With r2SCAN+rVV10 shifted to the HSE06 gap, we obtain for Pd3Cs2Te4 (Fmmm) a RI (long-wavelength limit) of 3.00, an ε_∞ of 9.01, an index of refraction at 589 nm of 4.27, a static electronic birefringence of 0.183, a double refraction for 589 nm light of 0.754 and an absorption threshold for vertical transitions at α = 1 μm⁻¹ of 1.47 eV. With r2SCAN shifted to the HSE06 gap + SOC, we obtain for BiAlNi2Hf2 (I-42d) a RI (long-wavelength limit) of 4.59, an ε_∞ of 21.0, an index of refraction at 589 nm of 4.53, a static electronic birefringence of 0.036, a double refraction for 589 nm light of 0.267 and an absorption threshold for vertical transitions at α = 1 μm⁻¹ of 0.84 eV. With r2SCAN+U+rVV10 shifted to the HSE06 gap, we obtain for Cr2NaK3Br9 (P-3m1) a RI (long-wavelength limit) of 2.84, an ε_∞ of 8.04, an index of refraction at 589 nm of 1.83, a static electronic birefringence of 1.595, a double refraction for 589 nm light of 1.054 and an absorption threshold for vertical transitions at α = 1 μm⁻¹ of 0.45 eV. Calculations on Sr2Ge2S5 (P21/c) with r2SCAN shifted to the HSE06 gap yield a RI (long-wavelength limit) of 2.35, an ε_∞ of 5.51, an index of refraction at 589 nm of 2.47, a static electronic birefringence of 0.024, a double refraction for 589 nm light of 0.038 and an Abbe value of 13. With r2SCAN shifted to the HSE06 gap, we obtain for PZT 60/40 (Pb5Zr3Ti2O15) (R3m) a RI (long-wavelength limit) of 2.35, an ε_∞ of 5.54, an index of refraction at 589 nm of 2.44, a static electronic birefringence of 0.060, a double refraction for 589 nm light of 0.073 and an Abbe value of 21. In experiments on PbZr0.6Ti0.4O3 (alloy, R3m), the refractive index is 2.45 (film, at 800 nm, ellipsometry). With r2SCAN shifted to the HSE06 gap, we obtain for Li2CdGeO4 (Pmn21) a RI (long-wavelength limit) of 1.78, an ε_∞ of 3.16, an index of refraction at 589 nm of 1.81, a static electronic birefringence of 0.018, a double refraction for 589 nm light of 0.020 and an Abbe value of 34. Calculations on Hg2BaF8 (C2) with r2SCAN shifted to the HSE06 gap yield a RI (long-wavelength limit) of 1.84, an ε_∞ of 3.39, an index of refraction at 589 nm of 2.04, a static electronic birefringence of 0.406, a double refraction for 589 nm light of 0.682 and an absorption threshold for vertical transitions at α = 1 μm⁻¹ of 2.32 eV. Calculations on Be4B6O12Se (I-43m) with r2SCAN shifted to the HSE06 gap yield a RI (long-wavelength limit) of 1.76, an ε_∞ of 3.08, an index of refraction at 589 nm of 1.77, an Abbe value of 73, an absorption threshold for vertical transitions at α = 1 μm⁻¹ of 8.51 eV and a calculated absorption onset energy minus bandgap of 0.02 eV. Calculations on C20H26CdN4O12S2 (P-1) with r2SCAN+rVV10 shifted to the HSE06 gap yield a RI (long-wavelength limit) of 1.74, an ε_∞ of 3.03, an index of refraction at 589 nm of 1.78, a static electronic birefringence of 0.333, a double refraction for 589 nm light of 0.379 and an Abbe value of 24. Calculations on Ag2HgRuF8 (P2/m) with r2SCAN shifted to the HSE06 gap yield a RI (long-wavelength limit) of 1.80, an ε_∞ of 3.22, an index of refraction at 589 nm of 1.89, a static electronic birefringence of 0.178, a double refraction for 589 nm light of 0.262 and an absorption threshold for vertical transitions at α = 1 μm⁻¹ of 2.47 eV. Calculations on lanthanum oxyhydroxide (LaO(OH)) (P21/m) with r2SCAN shifted to the HSE06 gap yield a RI (long-wavelength limit) of 1.86, an ε_∞ of 3.46, an index of refraction at 589 nm of 1.89, a static electronic birefringence of 0.045, a double refraction for 589 nm light of 0.047 and an Abbe value of 43. In the lab, LaO(OH) (P21/m) shows a refractive index of 1.798 (at 589 nm, mean index, hydrothermally grown) and a size of the birefringence of 0.006 (at 589 nm). Calculations on FeSrN3 (Cmcm) with r2SCAN shifted to the HSE06 gap yield a RI (long-wavelength limit) of 3.12, an ε_∞ of 9.73, an index of refraction at 589 nm of 4.10, a static electronic birefringence of 0.742, a double refraction for 589 nm light of 2.218 and an absorption threshold for vertical transitions at α = 1 μm⁻¹ of 1.71 eV. With r2SCAN+rVV10 shifted to the HSE06 gap, we obtain for Sr4AsCl5 (C2/m) a RI (long-wavelength limit) of 1.91, an ε_∞ of 3.65, an index of refraction at 589 nm of 2.01, a static electronic birefringence of 0.029, a double refraction for 589 nm light of 0.051 and an Abbe value of 11. Calculations on sodium cobalt pyrophosphate (Na2CoP2O7) (P42/mnm) with r2SCAN+U shifted to the HSE06 gap yield a RI (long-wavelength limit) of 1.57, an ε_∞ of 2.46, an index of refraction at 589 nm of 1.58, a static electronic birefringence of 0.007, a double refraction for 589 nm light of 0.009 and an Abbe value of 63. With r2SCAN+U shifted to the HSE06 gap, we obtain for perovskite thulium orthochromite a RI (long-wavelength limit) of 2.09, an ε_∞ of 4.35, an index of refraction at 589 nm of 2.13, a static electronic birefringence of 0.039, a double refraction for 589 nm light of 0.042 and an Abbe value of 38. With r2SCAN shifted to the HSE06 gap, we obtain for LiCuIn2S4 (I-4) a RI (long-wavelength limit) of 2.40, an ε_∞ of 5.76, an index of refraction at 589 nm of 2.71, a static electronic birefringence of 0.038, a double refraction for 589 nm light of 0.068 and an absorption threshold for vertical transitions at α = 1 μm⁻¹ of 2.02 eV.